Simulation summary

## ScCuO<sub>2</sub> (space group C2/m)
HSE results
calculated E<sub>g</sub>: 3.60 eV
expt.: ScCuO2 (3-layer polytype, R-3m): optical gap 3.88 eV (powder, UV-vis absorption spectra)